First-principles data

- chalcopyrite silver gallium selenide (I-42d), +3.38% shear strain between [001] and [110]: HSE06 calculated energy band gap 1.4 eV [experiment: unstrained AgGaSe2 (I-42d): band gap 1.77 eV (optical transmission edge)]
- Tl2MnSnTe4 (I-42m): GAM calculated energy band gap 0.8 eV
- TiCuB (Cmcm): r2SCAN calculated energy band gap 0.0 eV
- AgIn (P4mm), started as P4mm: r2SCAN calculated energy band gap 0.0 eV
- weberite-type La3TaO7 (Cmcm): PBEsol calculated energy band gap 3.4 eV [experiment: band gap 4.6 eV (orthorhombic weberite)]
- SrCaPb₂Te₄ (P2/m): r2SCAN calculated energy band gap 1.9 eV
- Cd₄Zn₂S₃Te₃ (P3m1): r2SCANh calculated energy band gap 1.1 eV
- HfTiBr₆ (P-31m), +4.5% biaxial strain in the (11-20) plane: MGGAC (remark: doubtful: the cells may be in different spin or electronic states, so their differences needn't come from the stated change) calculated energy band gap 0.3 eV
- KAlSe₂ (I-42d), at 6 GPa: evGW@r2SCAN calculated energy band gap 4.9 eV
- NaCuSe (Cmme), +2% biaxial strain in the (001) plane: LDA calculated energy band gap 1.6 eV
- TaNbVN₃ (P3m1): r2SCAN calculated energy band gap 0.0 eV
- Na₂SeS (P6₃mc), +0.8% biaxial strain in the (10-10) plane: HSE06 calculated energy band gap 1.8 eV
- Au₃Cu₃Sn₂ (Pmmm): TM calculated energy band gap 0.0 eV
- NaTiSe₄ (P2₁/c), +3% biaxial strain in the (010) plane, other dimensions held: HSE06 calculated energy band gap 1.9 eV
- Zn₄Te₂SSe (Cm): HSE06 calculated energy band gap 1.9 eV
- ferrous chloride (P2₁): HISS (remark: not the ground state) calculated energy band gap 4.7 eV